DFT results

At the SevenNet-l3i5 (machine-learned potential) level, tetragonal YLuAu4O8 (I-4) shows an elastic stiffness constant C44 of 40.34 GPa, a ν_VRH of 0.358, a polycrystalline longitudinal elastic wave velocity v_l of 4.437 km s⁻¹, a transverse elastic wave velocity in the polycrystal of 2.085 km s⁻¹ and an elastic Debye temperature θ_D of 297.4 K.

At the SCAN0 level, orthorhombic ordered In0.4Ga0.4Al0.2Sb (C2221) (biaxial ε_∥ = +0.5%, (001) plane) shows a computed direct gap E_g,dir of 1.153 eV.

According to HSE06 hybrid DFT, ScRhGe (P-62m) (+1.6% uniaxial strain along [11-20], other dimensions held) has a density of states N(E) averaged over approximately E_F ± 0.2 eV of 0.255 states/eV per atom, an energy difference ΔE with respect to the unstrained lattice of 3.475 meV per atom and a tension-positive uniaxial stress of 4.184 GPa.

At the r2SCAN meta-GGA level, triclinic C24H56BiI9N4 (P-1) (uniaxial [010] strain of +1.5%) shows an effective mass of electrons of 6.32 mₑ.

At the r2SCAN meta-GGA level, tetragonal KRbLiHgF6 (I-4m2) shows a unit-cell edge length a of 5.934 angstrom, a unit cell dimension c of 8.390 angstrom, a mass density of 5.014 g/cm3 and an average nearest-neighbor distance ⟨d_NN⟩ of 2.220 angstrom.

According to DFT-LDA, trigonal AlAsSiS (P3m1) has a median optical excitation energy of 4.542 eV.

According to PET-OMAD-S (machine-learned potential), tetragonal Zr2RuPt3Si4 (P-4m2) (at a pressure of 10 GPa) has a volume per atom of 15.0 Å³ per atom.

At the r2SCAN meta-GGA level, Cu2ZnZrSe4 (Aem2) shows a volume per atom of 23.2 Å³ per atom.

According to HSE06 hybrid DFT, Hg3Be2Se4Te (Imm2) has a computed band gap E_g of 0.60 eV.

According to DFT (PBEsol), cubic RhCoAl2 (Pm-3m) has a formation energy per atom of -0.85 eV/atom.

At the HSEsol level, orthorhombic Ir6Al5Si (Cmmm) shows a density of states N(E) averaged over approximately E_F ± 0.4 eV of 0.407 states/eV per atom.

At the DFT (PBEsol) level, cubic LiMgPdPb (F-43m) (remark: without LO-TO splitting) shows an ω_max(Γ) of 316 cm⁻¹.

At the TPSS level, monoclinic ordered Ag2Si0.5Ge0.5S3 (Cm) (at a pressure of 4 GPa) shows an effective mass of electrons of 0.25 mₑ.

According to SCAN, Fe2Ru9Au (P4/mmm) (remark: doubtful) has a magnetic moment per atom of 0.07 μ_B/atom.

According to rVV10, triclinic C4Br4S3 (P-1) (+1.5% biaxial (010) strain at constant perpendicular cell length) has a direction-averaged hole mass m_h (harmonic mean) of 2.643 mₑ, an energy difference ΔE with respect to the unstrained lattice of 0.999 meV per atom and a mean in-plane stress σ_∥ (positive = tensile) of 0.452 GPa.

According to DFT (PBEsol), tetragonal Fe4Ni5 (I4/mmm) (remark: doubtful: the cell is unstable against strain in DFT) has a shear modulus (VRH average) of 75.31 GPa, a Young's modulus E in the Hill approximation of 201.9 GPa, an elastic stiffness constant C11 of 320.1 GPa, an elastic stiffness constant C12 of 127.2 GPa, an elastic stiffness constant C13 of 185.8 GPa and an elastic stiffness constant C33 of 260.7 GPa.

At the HSE06 hybrid DFT level, CsRb2IrO4 (I-4m2) shows a unit-cell edge length a of 6.620 angstrom, a unit cell dimension c of 7.842 angstrom, a mass density of 5.412 g/cm3 and an average nearest-neighbor distance ⟨d_NN⟩ of 2.284 angstrom.

According to revTPSS, SnH3Cl (Cmc21) has a direction-averaged hole mass m_h (harmonic mean) of 1.774 mₑ.

According to DFT (PBEsol), hexagonal MnRhAs (P-62m) (collinear up-up-down state) has a density of states N(E) averaged over approximately E_F ± 0.2 eV of 0.906 states/eV per atom, a DOS spin polarization near E_F of -4.29 %, a largest local magnetic moment (spin contribution) of 3.336 μ_B and a relative total energy (ferromagnetic start = 0) of 181.1 meV per Mn atom. Experimentally, MnRhAs (hexagonal Fe2P-type, P-62m) has an ordered moment of 3.55 μB (for Mn, 6 K, neutron diffraction).

At the HSE06 hybrid DFT level, HgInGa4Se8 (P-42m) shows a computed band gap E_g of 0.00 eV.

At the HSE06+D3(BJ) level, triclinic C16H10HgN4O2 (P-1) (remark: doubtful: the cell isn't fully relaxed) shows a volume per atom of 10.4 Å³ per atom. Measurements on it find a volume of 10.44 Å³/atom (85 K, diffraction).

At the r2SCAN+rVV10 level, trigonal W2VTe4Se2 (P3m1) shows a mass density of 8.120 g/cm3, an average nearest-neighbor distance ⟨d_NN⟩ of 2.654 angstrom, a unit-cell edge length a of 3.479 angstrom, a unit cell dimension c of 21.20 angstrom and a mean distance between the vanadium site and the 6 closest atoms of 2.535 angstrom.

According to HSE06 hybrid DFT, monoclinic Zr3TaC2 (C2/m) has a computed band gap E_g of 0.00 eV.

According to r2SCAN meta-GGA, orthorhombic ordered MnPd2Si0.5Ge0.5 (Amm2) (spin-polarized, FM) (remark: doubtful: it includes the strain energy of another functional's geometry) has a formation energy per atom of -0.52 eV/atom.

According to PBEsol+D3, trigonal TeSbCl (P3m1) (remark: doubtful: it relaxed to a cell whose proportions differ from the given one's by over 8%) has a formation energy per atom of -0.61 eV/atom.

At the r2SCAN+rVV10 level, trigonal ZrSn3S5Te3 (P3m1) shows a density of states N(E) averaged over approximately E_F ± 0.4 eV of 0.221 states/eV per atom.

According to PET-OMAD-S (machine-learned potential), monoclinic La3YSc2O6 (C2/m) (uniaxial [001] strain of +1%) has a volume per atom of 20.0 Å³ per atom.

According to PET-MAD-S 1.6 (machine-learned potential), rhombohedral ordered Ta0.5Nb0.5Si (R-3m) has a shear modulus (VRH average) of 65.51 GPa, a Young's modulus E in the Hill approximation of 172.1 GPa, an elastic stiffness constant C11 of 241.7 GPa, an elastic stiffness constant C12 of 86.31 GPa, an elastic stiffness constant C13 of 133.9 GPa and an elastic stiffness constant C33 of 194.8 GPa.

According to DFT (PBEsol), tetragonal Nb3MoRu2 (P4/mmm) (biaxial ε_∥ = -1%, (001) plane) has a density of states N(E) averaged over approximately E_F ± 0.2 eV of 0.794 states/eV per atom, an energy difference ΔE with respect to the unstrained lattice of 4.262 meV per atom and a mean in-plane stress σ_∥ (positive = tensile) of -3.922 GPa.

According to vdW-DF3-opt2, cubic Hf2Rh6C (Fm-3m) has a density of states N(E) averaged over approximately E_F ± 0.2 eV of 0.676 states/eV per atom.

According to HSE06 hybrid DFT, tetragonal Bi2O2Se (I4/mmm) (+1.5% axial strain along [100] at fixed cross-section) has a computed band gap E_g of 0.97 eV.

At the N12 level, LiSr2RuO6 (I4/m) shows a formation energy per atom of -1.81 eV/atom.